Crystal & Symmetry & Functional & Atomic volume [Å3/atom] & observed \\
\hline
scheelite-type silver perrhenate & - & SevenNet-l3i5 (machine-learned potential) & 15.1 & volume = 14.18 Å³/atom (297 K, diffraction) \\
Bi2 Ge1 Se2 Te2 & R$\bar{3}$m & optB88-vdW & 30.5 & - \\